DFT results

At the hybrid DFT (HSE06) level, Pt2P3N (space group P21) shows a calculated VBM–CBM gap of 0.79 eV.

At the DFT (PBEsol) level, the lithium cadmium gallium sulfide LiCd2GaS4 (space group I-42m) shows a compression modulus of 52 GPa.

At the r²SCAN+D4 level, LiLuSSe (space group R-3m) shows an E_form of -1.92 eV/atom.

According to PET-MAD-S 1.6 (machine-learned potential), CaSiPAs (space group I212121) (remark: without LO-TO splitting) has a highest phonon wavenumber at q = 0 (without LO–TO splitting) of 489 cm⁻¹.

According to DFT (r2SCAN), NaMg4Sb3 (space group R-3m) has a hole conductivity effective mass (directional harmonic mean) of 0.332 m_e.

According to MS0, intermetallic CaYPt2 (space group P4/mmm) (+1.5% uniaxial strain along [001]) has a calculated VBM–CBM gap of 0.00 eV.

At the DFT (PBEsol) level, the copper aluminum tin sulfide CuAlSnS4 (space group I-4) shows a hole conductivity effective mass (directional harmonic mean) of 0.584 m_e, an arithmetic mean of the Voigt and Reuss shear moduli of 24.87 GPa, a Young's modulus E in the Hill approximation of 62.36 GPa, a C11 of 60.26 GPa and a C12 of 30.32 GPa.

At the DFT (LDA) level, MgZn2S2Se (space group I-4m2) shows a C13 of 65.89 GPa, a C33 of 93.55 GPa, a C44 of 32.36 GPa, a Poisson's ratio (Hill) of 0.357, a longitudinal sound velocity v_l (polycrystalline) of 5.205 km/s and a S-wave velocity of the polycrystalline material of 2.452 km/s.

At the BEEF-vdW level, VNO5 (space group P4/nmm) shows a lowest optical phonon frequency at Γ (imaginary shown as negative) of -128.5 cm⁻¹.

According to DD-r²SCANH, Sr2Ca2SbBiO (space group I4mm) (-2% uniaxial strain along [001]) has a calculated min. direct gap of 1.877 eV.

At the r²SCAN+rVV10 level, L12 Al3Nb shows a V/N of 15.6 Å³/atom.

According to HISS, intermetallic LaZnGa (space group Ima2) (on the lattice of LaZnAl) has a density of states within about 0.2 eV of the Fermi energy of 0.306 states/eV per atom.

Experimentally, unstrained ZnGeAs2 (I-42d) has a volume of 22.40 Å³/atom (diffraction). At the DFT (PBEsol) level, chalcopyrite ZnGeAs2 (+3.6% biaxial strain in the (110) plane) shows a V/N of 23.6 Å³/atom.

At the hybrid DFT (HSE06) level, CrB-type TaB (-0.75% uniaxial strain along [001]) shows a lowest optical phonon frequency at Γ (imaginary shown as negative) of 166.6 cm⁻¹.

At the HSE06+D3 level, SnHfSSe3 (space group P3m1) shows a V/N of 25.2 Å³/atom.

According to AM05, Hg6SSe5 (space group P3m1) has a calculated VBM–CBM gap of 0.00 eV.

At the PBEsol+D3(BJ) level, RbLi2Sb (space group R-3m) (remark: without LO-TO splitting) shows a highest phonon wavenumber at q = 0 (without LO–TO splitting) of 404 cm⁻¹.

According to r²SCAN+D3(BJ)-ATM, Na2CdSnS4 (space group I-4) has a Γ-point frequency of the computational cell's topmost phonon branch of 355.4 cm⁻¹.

At the vdW-DF2 level, the titanium nickel germanide TiNiGe (space group Pnma) (+2% uniaxial strain along [010]) (remark: without LO-TO splitting) shows a highest phonon wavenumber at q = 0 (without LO–TO splitting) of 264 cm⁻¹.

According to DFT (r2SCAN), the magnesium oxide MgO (space group Pm-3m) has an energy relative to the rock-salt phase of 810.5 meV atom⁻¹.

At the PBEsol+DMFT level, intermetallic TiCu2Al (space group Fm-3m) shows a largest long-lived d-shell local moment in the paramagnetic state of 0.157 Bohr magnetons, a largest equal-time local magnetic moment of any d shell of 1.661 Bohr magnetons and a quasiparticle mass enhancement factor m*/m_b of 1.149.

At the r²SCAN+SOC level, intermetallic Nb2Ga3Pd3 (space group C222) (remark: doubtful: the cell and its end members may not have kept one structure) shows an enthalpy of mixing ΔH_mix from the I4/mmm end members NbPd3 and NbGa3 of 96.55 meV atom⁻¹.

According to DFT (LDA), GaCdSbS (space group R3m) (remark: doubtful: the gap is so narrow that the bands may be crossed or inverted) has a calculated VBM–CBM gap of 0.04 eV.

At the Stillinger-Weber (force field) level, Zn6SeSTe4 (space group I222) (-0.8% biaxial strain in the (010) plane) (remark: doubtful: it relaxed to a cell whose proportions differ from the given one's by over 8%) shows a lowest optical phonon frequency at Γ (imaginary shown as negative) of 49.34 cm⁻¹.